We ran HSE06@PBE on ordered Hg0.5Cd0.5S (space group R3m) and found that its calculated smallest direct gap is 1.078 eV. We ran rev-vdW-DF2 on O8S2Sn (space group C2/m) (pressurized to 3 GPa) and found that its calculated smallest direct gap is 2.844 eV. We ran PBEsol+D3(BJ) on C20H14F4O4 (space group P-1) (at 0.5 GPa) and found that its calculated smallest direct gap is 2.372 eV. When La2MgO6Zr (space group R-3) (+0.5% isotropic strain within the (0001) plane) is calculated with M06-HF, the calculated smallest direct gap is 13.22 eV and the median energy of the optical transitions is 17.91 eV. When Rb3SeTaTe3 (space group R3m) (same cell size and shape as K3TaSeTe3) is calculated with MVS, the calculated smallest direct gap is 1.975 eV. We ran HSE06 on CdGeO4Zn (space group P2/m) and found that its calculated smallest direct gap is 2.633 eV and its median energy of the optical transitions is 10.76 eV. We ran HSE06 on AgBr7Rb2 (space group I4/mmm) and found that its calculated smallest direct gap is 1.286 eV and its hole mass (harmonic mean over directions) is 0.557 m_e. We ran MN15 on As2In3P (space group I-4m2) and found that its calculated smallest direct gap is 1.599 eV. When As2In3P (alloy, F-43m) is measured, the band gap is 0.7 eV (0 K, transmission edge and photoluminescence). We ran HSE06 on Pd2SeS3 (space group P21) (-2.4% biaxial strain in the (001) plane) and found that its calculated smallest direct gap is 1.884 eV. We ran HSE06 on Au2Se4SnSr (space group I222) (pressurized to 2 GPa) and found that its calculated smallest direct gap is 1.321 eV. When Cd2Cu4GeS8Si (space group Amm2) (same cell size and shape as Cu4Zn2SiGeS8) is calculated with HSE12s, the calculated smallest direct gap is 2.453 eV. When Ag2AlGaTe6Zn2 (space group P1) is calculated with optB88-vdW, the calculated smallest direct gap is 0.219 eV. We ran DD-r2SCANH on Si2H2Cl4 (space group P21/c) and found that its calculated smallest direct gap is 7.693 eV. When C20H16Br2 (space group P-1) is calculated with DSH, the calculated smallest direct gap is 5.734 eV. We ran PBEsol0 on ZrSn3Se8 (space group P-3m1) (+2.25% shear strain between [11-20] and [0001]) and found that its calculated smallest direct gap is 1.599 eV. When Be3Hg2Se3Te2 (space group Cm) is calculated with GLLB-SC, the calculated smallest direct gap is 1.149 eV. We ran LDA on Ca2O6ScTa (space group P4/mmm) and found that its calculated smallest direct gap is 1.883 eV. When BaBi2MgOSr2 (space group I4mm) is calculated with HSE06, the calculated smallest direct gap is 0.483 eV. When β-acetonitrile (C2H3N) (space group Cmc21) (pressurized to 2 GPa) is calculated with HSE06+D3, the calculated smallest direct gap is 8.073 eV and the hole mass (harmonic mean over directions) is 1.546 m_e. We ran HSE03 on In2GaAlP4 (space group R3m) and found that its calculated smallest direct gap is 1.525 eV. When Na2InGaTe4 (space group Amm2) is calculated with HSE06, the calculated smallest direct gap is 1.211 eV. When Al2AsS6SbSe2 (space group P1) is calculated with HSE06, the calculated smallest direct gap is 2.705 eV. We ran HSE06@PBE on a sheet of SnGeS3 (+1% biaxial strain in its plane) and found that its calculated smallest direct gap is 2.851 eV. When F5GaZn (space group Immm) (+3% axial strain in the [100] direction) is calculated with HSE06, the calculated smallest direct gap is 6.651 eV and the uniaxial stress, positive in tension is 5.230 GPa. We ran HSE06 on BaGeO3 (space group R-3m) (same cell size and shape as BaSiO3) and found that its calculated smallest direct gap is 5.002 eV, its shear modulus (Hill average) is 100.2 GPa, its Young's modulus (Hill average) is 257.6 GPa, its elastic constant C11 is 326.6 GPa, its elastic constant C12 is 125.1 GPa and its elastic constant C13 is 113.7 GPa. We ran r2SCAN50 on Be2SnGePAs3 (space group P1) (at 0.5 GPa) and found that its calculated smallest direct gap is 3.558 eV. When naphthalene (C10H8) (pressurized to 1.5 GPa) is calculated with B3PW91, the calculated smallest direct gap is 4.269 eV. In experiments on C10H8 (P21/c) at ambient pressure, the band gap is 5.5 eV (upper end of the quoted range of measured gaps). We ran M06 on Al8AsGa2P4Sb5 (space group C2) (+2% (001) biaxial strain, out-of-plane dimension fixed) and found that its calculated smallest direct gap is 1.772 eV. We ran HSE06 on AuF6V (space group R-3) (+2% axial strain in the [0001] direction) and found that its calculated smallest direct gap is 2.037 eV, its energy relative to the unstrained cell is 0.051 meV/atom and its uniaxial stress, positive in tension is 0.223 GPa. We ran LC-ωPBE on C2H6Te2 (space group P212121) and found that its calculated smallest direct gap is 8.331 eV. We ran r2SCAN on AsB6P3Sb2 (space group P3m1) and found that its calculated smallest direct gap is 1.430 eV. When BeNaSb (space group P4/nmm) is calculated with HSE06, the calculated smallest direct gap is 1.016 eV and the hole mass (harmonic mean over directions) is 0.239 m_e.